Calculated properties

Formula & Symmetry & Case & experiment & Theory & Remark & Result \\
\hline
USb & Fm-3m & - & - & DFT (r2SCAN) & doubtful & G_Hill 30.02 GPa; VRH-averaged elastic modulus E 76.36 GPa; C11 156.8 GPa; C12 5.28 GPa; C44 14.29 GPa; Poisson's ratio (Voigt–Reuss–Hill average) 0.272 \\
ordered CdS0.5Te0.5 & Pmc2_1 & - & - & PET-OMat-S (machine-learned potential) & - & G_Hill 14.02 GPa; VRH-averaged elastic modulus E 37.88 GPa; Poisson's ratio (Voigt–Reuss–Hill average) 0.351; polycrystalline longitudinal elastic wave velocity vl 3.442 km s⁻¹; speed of sound (shear waves, polycrystal) 1.648 km s⁻¹; Debye characteristic temperature from elastic data 175.8 K \\
Pd3BaGe & Imma & - & - & PET-OMat-S (machine-learned potential) & - & G_Hill 26.25 GPa; VRH-averaged elastic modulus E 70.55 GPa; Poisson's ratio (Voigt–Reuss–Hill average) 0.344; polycrystalline longitudinal elastic wave velocity vl 3.756 km s⁻¹; speed of sound (shear waves, polycrystal) 1.832 km s⁻¹; Debye characteristic temperature from elastic data 217.1 K \\
ZrBi2PbO6 & R3 & - & - & MACE-MPA-0+D3(BJ) (machine-learned potential) & - & G_Hill 17.99 GPa; VRH-averaged elastic modulus E 49.98 GPa; C11 142.4 GPa; C12 117.7 GPa; C13 50.24 GPa; C33 65.84 GPa \\
AlRbP & C2/m & on the lattice of RbInP & - & DFT-PBEsol & - & G_Hill 11.27 GPa; VRH-averaged elastic modulus E 26.52 GPa; Poisson's ratio (Voigt–Reuss–Hill average) 0.176; polycrystalline longitudinal elastic wave velocity vl 3.189 km s⁻¹; speed of sound (shear waves, polycrystal) 1.999 km s⁻¹ \\
BaSr2Cu4 & Immm & - & - & PET-OMat-S (machine-learned potential) & - & G_Hill 15.34 GPa; VRH-averaged elastic modulus E 39.38 GPa; Poisson's ratio (Voigt–Reuss–Hill average) 0.284; polycrystalline longitudinal elastic wave velocity vl 3.186 km s⁻¹; speed of sound (shear waves, polycrystal) 1.750 km s⁻¹; Debye characteristic temperature from elastic data 194.0 K \\
CdCl2 & R-3m & - & - & rev-vdW-DF2 & - & G_Hill 10.72 GPa; VRH-averaged elastic modulus E 27.85 GPa; C11 55.26 GPa; C12 22.02 GPa; C13 12.27 GPa \\
VCuLiF6 & P312 & - & - & CHGNet 0.3.0 (machine-learned potential) & - & G_Hill 19.40 GPa; VRH-averaged elastic modulus E 53.61 GPa; C11 93.05 GPa; C12 68.51 GPa; C13 63.44 GPa; C33 103.2 GPa \\
Cs2Ca2H2Cl3F & Cmme & - & - & SevenNet-0+D3(BJ) (machine-learned potential) & - & G_Hill 16.48 GPa; VRH-averaged elastic modulus E 41.70 GPa; highest Γ-point phonon frequency of the simulation cell 1339 cm⁻¹; total energy with respect to the Fmmm-ordered phase 11.85 meV per atom; Poisson's ratio (Voigt–Reuss–Hill average) 0.266; polycrystalline longitudinal elastic wave velocity vl 4.079 km s⁻¹ \\
InCd2Sc3 & P4/mmm & - & - & PET-OMat-S (machine-learned potential) & - & G_Hill 30.25 GPa; VRH-averaged elastic modulus E 78.75 GPa; C11 80.46 GPa; C12 58.15 GPa; C13 59.54 GPa; C33 79.91 GPa \\
perovskite GaYbO3 & - & - & - & MACE-MPA-0 (machine-learned potential) & - & G_Hill 35.23 GPa; VRH-averaged elastic modulus E 97.11 GPa; Poisson's ratio (Voigt–Reuss–Hill average) 0.378; polycrystalline longitudinal elastic wave velocity vl 4.589 km s⁻¹; speed of sound (shear waves, polycrystal) 2.030 km s⁻¹; Debye characteristic temperature from elastic data 304.0 K \\
rock-salt BaO & Fm-3m & - & shear modulus 35.4 GPa, C11 126 GPa, C12 48.1 GPa (single crystal, 293 K, ultrasonic), C44 34.4 GPa (rocksalt), Poisson's ratio 0.297 (rock salt, 298 K, adiabatic, Hill average of single-crystal constants, ultrasonic pulse) & PET-OMAD-S (machine-learned potential) & - & G_Hill 38.11 GPa; VRH-averaged elastic modulus E 97.32 GPa; C11 132.6 GPa; C12 42.68 GPa; C44 34.13 GPa; Poisson's ratio (Voigt–Reuss–Hill average) 0.277 \\
TaNi2YO6 & R3 & - & - & CHGNet 0.3.0 (machine-learned potential) & - & G_Hill 46.52 GPa; VRH-averaged elastic modulus E 124.3 GPa; C11 203.7 GPa; C12 112.6 GPa; C13 90.39 GPa; C33 157.0 GPa \\
As2Sb2Te3 & R-3m & - & - & r2SCAN+rVV10 & - & G_Hill 26.48 GPa; VRH-averaged elastic modulus E 65.72 GPa; C11 92.01 GPa; C12 30.61 GPa; C13 27.36 GPa; C33 47.14 GPa \\
CoAu6In2 & C2/m & - & - & SevenNet-l3i5 (machine-learned potential) & doubtful: it relaxed to a cell whose proportions differ from the given one's by over 8% & G_Hill 9.01 GPa; VRH-averaged elastic modulus E 26.31 GPa; Poisson's ratio (Voigt–Reuss–Hill average) 0.459; polycrystalline longitudinal elastic wave velocity vl 2.833 km s⁻¹; speed of sound (shear waves, polycrystal) 0.776 km s⁻¹; Debye characteristic temperature from elastic data 100.4 K \\
AlCuNb & Imma & - & - & MACE-MPA-0 (machine-learned potential) & - & G_Hill 79.54 GPa; VRH-averaged elastic modulus E 199.7 GPa; Poisson's ratio (Voigt–Reuss–Hill average) 0.255; polycrystalline longitudinal elastic wave velocity vl 5.924 km s⁻¹; speed of sound (shear waves, polycrystal) 3.396 km s⁻¹; Debye characteristic temperature from elastic data 458.3 K \\
La4Ge2SSe & Imma & Imma order with 62% unlike pairs & - & DFT-PBEsol & - & G_Hill 34.60 GPa; VRH-averaged elastic modulus E 88.77 GPa; highest Γ-point phonon frequency of the simulation cell 211.2 cm⁻¹; total energy with respect to the P2/m-ordered phase -17.88 meV per atom; Poisson's ratio (Voigt–Reuss–Hill average) 0.283; polycrystalline longitudinal elastic wave velocity vl 4.336 km s⁻¹ \\
MnFe5Ni2 & P42/mmc & - & - & MEAM (force field) & - & G_Hill 59.61 GPa; VRH-averaged elastic modulus E 159.7 GPa; highest Γ-point phonon frequency of the simulation cell 283.2 cm⁻¹; total energy with respect to the I4/mmm-ordered phase 10.36 meV per atom; Poisson's ratio (Voigt–Reuss–Hill average) 0.340 \\
W2GaNaO8 & P-3m1 & - & - & DFT-PBEsol & - & G_Hill 20.36 GPa; VRH-averaged elastic modulus E 53.94 GPa; C11 133.0 GPa; C12 68.40 GPa; C13 24.86 GPa \\
wurtzite magnesium sulfide & P6_3mc & started as wurtzite & - & DFT (r2SCAN) & - & G_Hill 21.16 GPa; VRH-averaged elastic modulus E 56.89 GPa; C11 92.11 GPa; C12 50.92 GPa; C13 43.45 GPa \\
TiMn4In & F-43m & - & - & PET-OMat-S (machine-learned potential) & - & G_Hill 59.62 GPa; VRH-averaged elastic modulus E 157.7 GPa; C11 219.3 GPa; C12 112.6 GPa; C44 64.20 GPa; Poisson's ratio (Voigt–Reuss–Hill average) 0.323 \\
Cu5Mg5SrBa & Pmmm & - & - & PET-OMat-S (machine-learned potential) & - & G_Hill 21.03 GPa; VRH-averaged elastic modulus E 54.16 GPa; Poisson's ratio (Voigt–Reuss–Hill average) 0.288; polycrystalline longitudinal elastic wave velocity vl 4.078 km s⁻¹; speed of sound (shear waves, polycrystal) 2.227 km s⁻¹; Debye characteristic temperature from elastic data 265.2 K \\
Mo13Cu3 & Amm2 & - & - & MACE-MPA-0 (machine-learned potential) & - & G_Hill 68.99 GPa; VRH-averaged elastic modulus E 187.8 GPa; Poisson's ratio (Voigt–Reuss–Hill average) 0.361; polycrystalline longitudinal elastic wave velocity vl 5.684 km s⁻¹; speed of sound (shear waves, polycrystal) 2.649 km s⁻¹; Debye characteristic temperature from elastic data 358.7 K \\
Hf5C4P & Immm & - & - & MACE-MPA-0 (machine-learned potential) & - & G_Hill 148.0 GPa; VRH-averaged elastic modulus E 361.1 GPa; Poisson's ratio (Voigt–Reuss–Hill average) 0.220; polycrystalline longitudinal elastic wave velocity vl 5.879 km s⁻¹; speed of sound (shear waves, polycrystal) 3.523 km s⁻¹; Debye characteristic temperature from elastic data 487.0 K \\